Simulation summary

Calculations on Hf$_{2}$ZrAl (space group P4/mmm, tetragonal) with SCAN yield a density of states within about 0.2 eV of the Fermi level of 0.707 states/eV per atom and a mean Fermi velocity of 3.070 10⁵ m/s.
With MACE-MPA-0 (machine-learned potential), we obtain for TiPH (space group F-43m, cubic) a formation energy of -0.3 eV per atom.
Calculations on Hf$_{2}$ZrCN$_{2}$ (space group P3m1, trigonal) (-1.5% uniaxial strain along [11-20]) with r2SCAN yield a mean transverse strain of 0.341 %.
Calculations on indium nitride (InN) (space group P-6m2, hexagonal) with HSE06 (remark: without LO-TO splitting) yield a highest zone-center phonon frequency of 307 cm⁻¹. Experimentally, InN (F-43m) has a highest zone-centre phonon of 457 cm⁻¹ (film, Raman scattering).
With PBEsol, we obtain for Rh2PdSn (space group I4/mmm) a resistivity times mean free path, ρλ (mean over directions) of 7.928 10⁻¹⁶ Ω m², a resistivity times mean free path, ρλ (in the basal plane) of 8.307 10⁻¹⁶ Ω m², a resistivity times mean free path, ρλ (along c) of 7.265 10⁻¹⁶ Ω m², a Poisson's ratio (Hill average) of 0.349, a longitudinal speed of sound in a polycrystal of 5.113 km/s and a transverse speed of sound in a polycrystal of 2.460 km/s.
Calculations on Ir4N (space group Pm-3m) (on the lattice of Co4N) with r²SCAN+SOC yield a density of states within about 0.2 eV of the Fermi level of 0.819 states/eV per atom.
With r2SCAN, we obtain for MgSn$_{8}$ (space group I4/mmm, tetragonal) (on the lattice of MgIn8) (remark: doubtful) a density of states within about 0.2 eV of the Fermi level of 0.520 states/eV per atom.
Calculations on ordered KBr$_{0.25}$Cl$_{0.75}$ (space group Imm2, orthorhombic) with PBEsol yield a mean electron effective mass of 0.50 electron masses.
Calculations on zinc pyroarsenate (Zn$_{2}$As$_{2}$O$_{7}$) (space group C2/m, monoclinic) with optB86b-vdW (remark: doubtful: it includes the strain energy of another functional's geometry) yield a formation energy of -1.4 eV per atom.
With r2SCAN, we obtain for 4H-silicon carbide (at 7.5 GPa) a calculated smallest direct gap of 3.811 eV. Experiment gives SiC (3C, F-43m) at ambient pressure a smallest direct gap of 6.0 eV (298 K).
With HSE06, we obtain for Fr$_{3}$CsBr$_{4}$I$_{4}$ (space group Amm2, orthorhombic) a calculated smallest direct gap of 2.529 eV.
Calculations on In$_{3}$Al$_{2}$P$_{3}$As$_{2}$ (space group Imm2, orthorhombic) with PBEsol yield a volume of 24 Å³ per atom.
Calculations on NbIrTiAl (space group F-43m, cubic) (on the lattice of NbIrCuAl) with HISS yield a calculated band gap of 0.0 eV.
Calculations on Hf4S3Se3Te2 (space group P3m1) with rVV10 yield a lowest optical phonon at the zone centre (negative if imaginary) of 11.48 cm⁻¹.
With PBEsol, we obtain for zinc-blende cadmium selenide (space group F-43m, cubic) (+2% uniaxial strain along [110]) a calculated smallest direct gap of 0.385 eV. Experiment gives unstrained CdSe (sphalerite, F-43m) a band gap of 1.7 eV (300 K, direct).
Calculations on Li$_{2}$AuH$_{5}$ (space group I4mm, tetragonal) with PET-OMat-S (machine-learned potential) yield a formation energy of -0.1 eV per atom.
With r2SCAN, we obtain for ordered Si$_{0.75}$Ge$_{0.25}$O$_{2}$ (space group Cc, monoclinic) a static dielectric constant of 5.
Calculations on Ca$_{3}$Pd$_{2}$Au (space group P4/mmm, tetragonal) with PBEsol yield a density of 6.827 g/cm³, a mean distance to the nearest neighbour of 3.020 Å, a lattice constant a of 3.495 Å, a lattice constant c of 10.56 Å and a mean distance from the Pd site to its 8 nearest neighbours of 3.008 Å.
Calculations on AgCu$_{2}$Al$_{2}$ (space group Cm, monoclinic) with PBEsol (remark: without LO-TO splitting) yield a highest zone-center phonon frequency of 324 cm⁻¹.
Calculations on Ga$_{4}$AlSb$_{3}$As$_{2}$ (space group Imm2, orthorhombic) with MACE-MPA-0 (machine-learned potential) (remark: without LO-TO splitting) yield a highest zone-center phonon frequency of 293 cm⁻¹.
With LDA, we obtain for AsTe (space group I4/mmm) a formation energy of 0.1 eV per atom.
With MGGAC, we obtain for Ba$_{2}$TiS$_{2}$Te$_{2}$ (space group I4/mmm, tetragonal) (on the lattice of Ba2ZrS2Te2) a density of states within about 0.2 eV of the Fermi level of 0.118 states/eV per atom.
Calculations on Sc$_{2}$SbTe (space group P-6m2, hexagonal) with PET-MAD-S 1.6 (machine-learned potential) yield a bulk modulus of 67 GPa.
Calculations on TaNb$_{3}$C$_{2}$N$_{2}$ (space group P3m1, trigonal) with vdW-DF-cx yield a density of states within about 0.2 eV of the Fermi level of 0.514 states/eV per atom.
Calculations on Mg$_{2}$Ga$_{2}$Se$_{3}$Te$_{2}$ (space group P-3m1, trigonal) with PET-OMAD-S+D3(BJ) (machine-learned potential) yield an elastic constant C44 of 19.44 GPa and a Poisson's ratio (Hill average) of 0.284.
Calculations on BeHg$_{3}$S$_{2}$Se$_{2}$ (space group Fmm2, orthorhombic) with r2SCAN yield a volume of 24 Å³ per atom.
Calculations on MnCuAl (space group P4/nmm, tetragonal) with SCAN (remark: doubtful: it includes the strain energy of another functional's geometry) yield a formation energy of -0.2 eV per atom.
Calculations on Zr$_{2}$Ti$_{3}$VC$_{6}$ (space group P4/mmm, tetragonal) with GAM yield a formation energy of -0.1 eV per atom.
With PBE0, we obtain for Zn$_{2}$GeSiSb$_{4}$ (space group I-4, tetragonal) a calculated band gap of 1.3 eV.
With MS-PBEl, we obtain for K$_{2}$Na$_{2}$SeTe (space group P4mm, tetragonal) a volume of 33 Å³ per atom.
With PBEsol, we obtain for Y3AgZn2 (space group P4/mmm) a calculated band gap of 0.0 eV.
With SevenNet-l3i5 (machine-learned potential), we obtain for MgCeSn (space group I4/mmm) a volume of 27 Å³ per atom.